1. Pt2AgB (P-3m1, #164): HSE12s (remark: doubtful: it relaxed to a cell whose proportions differ from the given one's by over 8%) D(E) averaged from about 0.2 eV below to about 0.2 eV above E_F 0.224 states/eV per atom, mean magnitude of the group velocity on the Fermi surface 7.766 10⁵ m/s
2. Cu (Fm-3m, #225), -1% uniaxial strain parallel to [110]: MS-PBEl D(E) averaged from about 0.2 eV below to about 0.2 eV above E_F 0.295 states/eV per atom, mean magnitude of the group velocity on the Fermi surface 10.99 10⁵ m/s, elastic strain energy 1.194 meV atom⁻¹, uniaxial stress (tension positive) -2.005 GPa
3. CoPd3 (P4/mmm, #123), (001) biaxial strain, ε = +2%: DFT-r2SCAN D(E) averaged from about 0.2 eV below to about 0.2 eV above E_F 0.985 states/eV per atom, mean magnitude of the group velocity on the Fermi surface 3.550 10⁵ m/s, spin polarization ratio near the Fermi energy -66.72 %, largest atomic spin magnetic moment 2.268 Bohr magnetons, avg. in-plane stress (+ = tension) 3.474 GPa [experiment: unstrained CoPd3 (alloy, Fm-3m): ordered moment = 2 μB (for Co, neutron diffuse scattering)]
4. Heusler ScPd2Sn, +1% uniaxial strain parallel to [001]: DFT (LDA) D(E) averaged from about 0.2 eV below to about 0.2 eV above E_F 0.498 states/eV per atom, mean magnitude of the group velocity on the Fermi surface 4.899 10⁵ m/s